PBE gives BaAg2Se2 (I4/mmm) (-2% biaxial strain in the (001) plane) a strain energy per atom of 5.737 meV per atom and a mean biaxial stress (tension positive) of -1.760 GPa. PBEsol gives Sc5YN6 (scandium yttrium nitride) (C2/m) (+3% [100] uniaxial strain) a distance from Y to its farthest first-shell neighbor of 2.397 Å and an avg. transverse strain ε_T of -0.563 %. PBE+D3(BJ) gives PbSiAs2 (R3m) (biaxial ε_∥ = -0.75%, (0001) plane) an atomic volume of 27.8 Å³/atom. PBE gives Al4AsSb3 (R3m) a theoretical VBM–CBM gap of 0.41 eV. PBE predicts that Sn7Si5 (tin silicide) (P3m1) (biaxial ε_∥ = -1%, (0001) plane) (remark: doubtful) has a strain energy per atom of 1.941 meV per atom. LDA predicts that CuAu-I ordered GaInAs2 (biaxial ε_∥ = -0.5%, (001) plane) has a strain energy per atom of 0.399 meV per atom and a mean biaxial stress (tension positive) of -0.485 GPa. PET-MAD-S 1.6 (machine-learned potential) predicts that rock-salt SnAs has an atomic volume of 23.9 Å³/atom. GW (G0W0@PBE) predicts that Cd2Zn2S3Se (P3m1) has a theoretical VBM–CBM gap of 1.59 eV. PBEsol gives ThRu2Ge2 (thorium ruthenium germanide) (I4/mmm) (+1.6% [110] uniaxial strain, lateral dimensions fixed) a near-Fermi-level density of states (DOS, window half-width ≈ 0.2 eV) of 0.484 states/eV per atom, a strain energy per atom of 4.217 meV per atom and a tension-positive uniaxial stress of 4.675 GPa. r2SCAN predicts that LiCuCl2 (lithium copper chloride) (R-3m) (P = 6 GPa) has a directionally averaged hole effective mass (harmonic mean) of 1.607 m_e. PBE gives Pb2TeS (P4/mmm) (sheared by +1.8% between the [110] and [001] axes) a lowest optical-branch frequency at the BZ center (negative for an imaginary mode) of -89.40 cm-1. LDA predicts that TaNbP2 (tantalum niobium phosphide) (Imm2) has a polycrystalline shear modulus in the Voigt-Reuss-Hill approximation of 119.9 GPa, a VRH Young's modulus of 304.6 GPa, a Hill-averaged Poisson ratio of 0.270, a longitudinal wave velocity of the polycrystalline aggregate of 6.458 km s⁻¹, an aggregate shear-wave velocity V_S of 3.623 km s⁻¹ and a Debye temperature from elastic constants of 483.9 K. PBE0@PBE gives WMoTe4 (tungsten molybdenum telluride) (P-6m2) (+1.6% [1-100] uniaxial strain) a theoretical E_g^dir of 1.956 eV. rev-vdW-DF2 predicts that rock-salt InSe (Fm-3m) has a theoretical VBM–CBM gap of 0.00 eV. Experimentally, InSe (phase not stated) has a band gap of 1.19 eV (single crystal, 293 K). GFN1-xTB (tight binding) gives wurtzite GaP an atomic volume of 22.5 Å³/atom. As measured, GaP (F-43m) has a volume of 20.24 Å³/atom (diffraction). PBEsol gives the Ru-Rh-Co-Al compound RuRhCo2Al4 (Pmm2) (-0.8% [010] uniaxial strain) an atomic volume of 12.2 Å³/atom. PBE+D3(BJ) gives WSSe (Cm) (+1.6% equibiaxial strain in (100), other strain components zero) an average nearest-neighbour interatomic distance of 2.460 Å, a shortest center-to-vertex distance in the S coordination polyhedron of 2.410 Å and a distance from S to its farthest first-shell neighbor of 2.431 Å. PBEsol gives BaLaFe2O6 (barium lanthanum iron oxide) (Fm-3m) a unit-cell parameter a of 7.698 Å, a ρ_calc of 7.045 g/cm^3, an average nearest-neighbour interatomic distance of 2.084 Å, a shortest center-to-vertex distance in the La coordination polyhedron of 2.722 Å and a distance from La to its farthest first-shell neighbor of 2.722 Å. PET-OMat-S+D3(BJ) (machine-learned potential) predicts that HfPtSi (hafnium platinum silicide) (Pnma) has an atomic volume of 15.7 Å³/atom. When it is measured, the volume is 15.91 Å³/atom (diffraction). r2SCAN predicts that RhCoAs (Pnma) (+3.6% uniaxial strain along [010]) has a theoretical VBM–CBM gap of 0.00 eV. PBE predicts that CsLuS2O8 (C2/m) (biaxial ε_∥ = +0.5%, (100) plane) (remark: doubtful) has a directionally averaged hole effective mass (harmonic mean) of 3.572 m_e. PBEsol gives InBN2 (R3m) an electron effective mass of 0.15 m_e. PBEsol gives Pb2FeBiO6 (P4/mmm) (on the lattice of Pb2FeNbO6) an average nearest-neighbour interatomic distance of 2.063 Å and an average distance from the Bi site to its 6 nearest neighbors of 2.026 Å. PBE gives TiS2 (titanium sulfide) (P-3m1) (remark: doubtful) a near-Fermi-level density of states (DOS, window half-width ≈ 0.2 eV) of 0.178 states/eV per atom. PBE predicts that δ-MoN (P63mc) (optimized at 10 GPa from an initial P63mc cell) has a ρ_calc of 9.270 g/cm^3, an average nearest-neighbour interatomic distance of 2.137 Å and a minimum distance from Mo to any other atom of 2.123 Å. In experiments on MoN (hexagonal) at ambient pressure, the density is 9.18 g/cm³ (theoretical (full) density). PBE predicts that In2AlGaMg2O8 (Pm) (+1% uniaxial strain along [001]) has an electron effective mass of 0.27 m_e. PBE gives the La-Al compound LaAl2 (Fd-3m) (lattice fixed to that of CaAl2) (remark: without LO-TO splitting) an ω_max(Γ) of 329 cm-1. vdW-DF-cx predicts that BaSrHf2O6 (barium strontium hafnium oxide) (P4/mmm) (biaxial ε_∥ = +1.6%, (001) plane) has a theoretical E_g^dir of 3.737 eV. PET-OMat-S+D3(BJ) (machine-learned potential) predicts that TaNbBi2 (C2) has an atomic volume of 22.5 Å³/atom. LDA gives In3GaSe3S (P3m1) an electron effective mass of 0.07 m_e. LDA predicts that Cs2PbSnBr6 (cesium lead tin bromide) (P4/m) (P = 4 GPa) has an atomic volume of 32.3 Å³/atom. PBEsol+D3 predicts that Mg3Zn5O8 (magnesium zinc oxide) (Pm) (sheared by +0.75% between the [001] and [010] axes) (remark: doubtful: the differences between the cells may be largely numerical noise or rounding) has an electron effective mass of 0.24 m_e.